1. rhodochrosite (MnCO3) (R-3c), +1% biaxial strain in the (10-10) plane: r2SCAN largest spin moment on one atom 4.568 μB, energy relative to the unstrained cell 0.883 meV/atom, mean in-plane stress, positive in tension 1.659 GPa; vs lab value: unstrained MnCO3 (calcite, R-3c): ordered moment 5 μB (for Mn)
2. HfTa (R-3m): PBEsol density 15.12 g/cm³, mean distance to the nearest neighbour 3.033 Å, lattice constant a 3.033 Å, lattice constant c 14.87 Å, mean distance from the Hf site to its 12 nearest neighbours 3.033 Å
3. trigonal IrNi3Cu2Al4 (P3m1): PBE volume 14.1 Å³/atom
4. InGaO3 (R3m): PBEsol density 6.668 g/cm³, mean distance to the nearest neighbour 1.991 Å, lattice constant a 3.317 Å, lattice constant c 18.23 Å, mean distance from the Ga site to its 5 nearest neighbours 1.938 Å
5. ordered Mg0.5Hg0.5Cl2, 2D sheet: HSE06 computed band gap 4.18 eV
6. orthorhombic ordered Sn0.1Si0.4Ge0.5 (Imm2): RPBE computed band gap 0.35 eV
7. hexagonal Hf5GaSn3 (P63/mcm), -1.5% [1-100] uniaxial strain: PBEsol computed band gap 0.00 eV
8. trigonal WNb3Se7Te (P3m1), biaxial ε_∥ = +1.5%, (0001) plane: r2SCAN+D3(BJ) (remark: doubtful) density of states within about 0.4 eV of the Fermi level 0.551 states/eV per atom
9. tetragonal SnWO5 (I4mm): PBEsol (remark: doubtful) mean electron mass 1.08 m_e
10. HfGeSi2O8 (I-4m2): PBEsol volume 10.1 Å³/atom
11. trigonal ZrSiC2 (P3m1): rev-vdW-DF2 energy of formation -0.08 eV/atom
12. trigonal Co2NiSi6 (P-3m1): LDA energy of formation -0.59 eV/atom
13. monoclinic Ir2Ni2SiGe3 (Pm): PBE (remark: doubtful: the k-mesh, or the interpolation on it, may be too coarse) density of states within about 0.2 eV of the Fermi level 0.363 states/eV per atom
14. Sc2Se2Te, 2D sheet: PBE mean distance to the nearest neighbour 2.749 Å, height between the outermost atoms 6.464 Å, lattice constant a 3.944 Å, mean distance from the Sc site to its 6 nearest neighbours 2.796 Å
15. wurtzite cadmium telluride: MACE-MPA-0 (machine-learned potential) shear modulus (Hill average) 11.72 GPa, Young's modulus (Hill average) 31.44 GPa, elastic constant C11 49.77 GPa, elastic constant C12 28.59 GPa, elastic constant C13 20.29 GPa, elastic constant C33 60.02 GPa; vs lab value: CdTe (F-43m): shear modulus 14 GPa (polycrystal, 298 K), Young's modulus 35.9 GPa (ceramic, 298 K, hot pressed)
16. trigonal Cd6SeTe5 (P-3m1): HSE06 computed band gap 0.00 eV
17. MoSSe (Cm), +1.5% biaxial strain in the (100) plane, other dimensions held: PBE+D3(BJ) mean electron mass 0.68 m_e
18. ScTeCl, 2D sheet: PBE mean distance to the nearest neighbour 2.459 Å, height between the outermost atoms 5.975 Å, lattice constant a 4.498 Å, lattice constant b 6.344 Å, mean distance from the Sc site to its first shell of neighbours 2.266 Å
19. trigonal ordered Ge0.25Si0.75 (P3m1), -1.6% [0001] uniaxial strain: PBE energy relative to the unstrained cell 3.194 meV/atom, uniaxial stress, positive in tension -3.022 GPa
20. B3 zinc(II) oxide, biaxial ε_∥ = -1%, (111) plane: Tersoff (force field) lowest optical phonon at the zone centre (negative if imaginary) 668.4 cm⁻¹
21. TiNbSi2 (Immm), +1% biaxial strain in the (001) plane: PBEsol longest distance from Si to its first shell of neighbours 2.948 Å, strain normal to the (001) plane -0.984 %
22. diamond (carbon), -2% [001] uniaxial strain: HSE06@PBE computed smallest direct gap 6.535 eV; vs lab value: unstrained C (diamond, Fd-3m): smallest direct gap 7.12 eV (onset of direct absorption, natural diamond, optical absorption)
23. trigonal Al3P2As (P3m1), -0.75% [0001] uniaxial strain: PBE0 computed smallest direct gap 3.923 eV
24. cubic perovskite thallium manganese fluoride, +0.75% [001] uniaxial strain: PET-OMat-S (machine-learned potential) volume 16.1 Å³/atom
25. Al4PAs2Sb (Pmm2), +3% biaxial strain in the (001) plane, other dimensions held: PBEsol (remark: without LO-TO splitting) top optical phonon 385 cm-1
26. NiO, sheet: PW91 work function 5.00 eV
27. monoclinic ordered In0.375Ga0.625N (Pm), biaxial ε_∥ = +1%, (001) plane: PBEsol computed smallest direct gap 0.718 eV
28. GeBi2S2Te2, 2D sheet, biaxial in-plane strain ε = +1.5%: PBEsol energy relative to the unstrained cell 3.504 meV/atom, mean in-plane stress, positive in tension 1.747 N/m
29. orthorhombic HfTi3C2N2 (Pmm2), +1.5% [010] uniaxial strain: PBEsol density of states within about 0.2 eV of the Fermi level 0.283 states/eV per atom, energy relative to the unstrained cell 3.844 meV/atom, uniaxial stress, positive in tension 8.034 GPa
30. cubic barium titanium oxide: HSE06 computed band gap 3.14 eV; vs lab value: band gap 3.41 eV (thermal gap from high-temperature equilibrium conductivity (above 600 C), conductivity minimum vs PO2)
31. tetragonal TiWRuAl2 (I4mm), +2% [100] uniaxial strain: PBEsol computed band gap 0.00 eV
32. delafossite copper(I) aluminate (R-3m): PBEsol+U+D3 (remark: doubtful) hole mass (harmonic mean over directions) 2.886 m_e; vs lab value: hole mass 0.9 m_e (delafossite 3R, single crystal, in the basal plane, 300 K, ARPES)